formula & space group & case & theory & remark & result & lab value \\
\hline
CaMgSe$_{2}$ & R-3m & - & vdW-DF-C09 & - & effective mass of electrons 0.43 m_0 & - \\
half-Heusler LiZnAs & - & P = 4.5 GPa & PBEsol & without LO-TO splitting & highest-frequency Γ mode without LO–TO splitting 364 cm-1 & - \\
α-ZnP2 & P43212 & +2% biaxial strain in the (001) plane & PBEsol & - & volume 19.8 Å³/atom & unstrained ZnP2 (P43212): volume 19.82 Å³/atom (diffraction) \\
BiFeB2O6 & R-3 & on the lattice of YFeB2O6 & LDA & - & largest single-site spin moment (m$_{max}$) 4.164 μB & - \\
GaAl2P2Sb & I-4m2 & +1% biaxial strain in the (001) plane & PBEsol & - & calculated minimum direct band gap 0.940 eV & - \\
BaSrMgMoO$_{6}$ & F-43m & - & PBEsol & - & bulk elastic modulus 137 GPa & - \\
K$_{2}$ScSbTe$_{3}$S & Pm & - & r2SCAN & - & static relative permittivity 21.1 & - \\
Ru3Pd3Ge2Si & Amm2 & - & OFR2 & - & formation energy -0.24 eV per atom & - \\
Sc$_{6}$InN$_{7}$ & Immm & - & rVV10 & doubtful: it includes the strain energy of another functional's geometry & formation energy -1.68 eV per atom & - \\
Ti2ZrNi4Sb4 & I-42m & +1.5% shear strain between [100] and [001] & PET-OMat-S (machine-learned potential) & without LO-TO splitting & highest-frequency Γ mode without LO–TO splitting 262 cm-1 & - \\
SnS$_{2}$ & R-3m & with the lattice vectors of ZrS$_{2}$ & HSE06 & - & calculated VBM–CBM gap 1.92 eV & unstrained SnS2 (hexagonal, P-3m1): band gap 2.3 eV \\
Al$_{2}$B & P6$_{3}$/mmc & - & rVV10 & - & volume 15.7 Å³/atom & - \\
Mg3VRh4 & P4/mmm & - & r2SCAN & - & phonon contribution to the basal-plane electrical resistivity at 300 K 10.39 uOhm cm; c-axis resistivity due to electron-phonon scattering at 300 K 6.359 uOhm cm; λ 0.143; electron mean free path λ (300 K) 21.17 nm & - \\
FrBiN₂ & Fd3̄m & lattice fixed to that of FrNbN₂ & LDA+SOC & without LO-TO splitting & highest-frequency Γ mode without LO–TO splitting 1171 cm-1 & - \\
BeAl2Te3Se & P1 & +3% uniaxial strain along [100], other dimensions held & r2SCAN & - & static relative permittivity 9.0 & - \\
V2Mn3Al & Cmmm & +0.8% uniaxial strain along [100] & r²SCAN+rVV10 & doubtful & electronic DOS in a window of about ±0.2 eV centered on the Fermi energy 0.337 states/eV per atom; electron spin polarization in an energy window around E$_{F}$ 53.82 %; largest single-site spin moment (m$_{max}$) 3.158 μB & - \\
Pd$_{4}$ZnGaP & P4/mmm & - & PBEsol & - & volume 14.4 Å³/atom & - \\
SrSnV$_{2}$O$_{8}$ & P-3m1 & - & PET-OMat-S (machine-learned potential) & without LO-TO splitting & highest-frequency Γ mode without LO–TO splitting 948 cm-1 & - \\
Y$_{2}$CuZnP$_{2}$O$_{2}$ & P-4m2 & - & PBEsol & - & electronic DOS in a window of about ±0.2 eV centered on the Fermi energy 0.226 states/eV per atom; Hill shear modulus 44.13 GPa; polycrystalline Young's modulus (Hill) 114.0 GPa; C11 190.0 GPa; C12 65.94 GPa; C13 61.20 GPa & - \\
Ta$_{2}$NiIrPt$_{2}$Zn$_{2}$ & C222 & biaxially strained by +0.8% in the (001) plane & PBEsol & - & electronic DOS in a window of about ±0.2 eV centered on the Fermi energy 0.613 states/eV per atom; elastic strain energy 2.510 meV per atom; mean in-plane stress (negative in compression) 3.410 GPa & - \\
Rh$_{3}$PtAl$_{4}$ & Pmmm & - & r2SCAN & - & distance from Al to its farthest first-shell neighbor 3.194 Å & - \\
NbN & I4$_{1}$md & biaxially strained by +2.4% in the (001) plane & PBEsol & - & volume 11.0 Å³/atom & unstrained NbN (Fm-3m): volume 10.47 Å³/atom (diffraction) \\
K2Na2MgZn3P4 & Fmm2 & - & MACE-MPA-0 (machine-learned potential) & - & lowest optical phonon frequency at Γ (imaginary shown as negative) 83.40 cm-1 & - \\
Cd$_{2}$MgS$_{2}$Te & Imm2 & - & LDA & - & calculated VBM–CBM gap 0.98 eV & - \\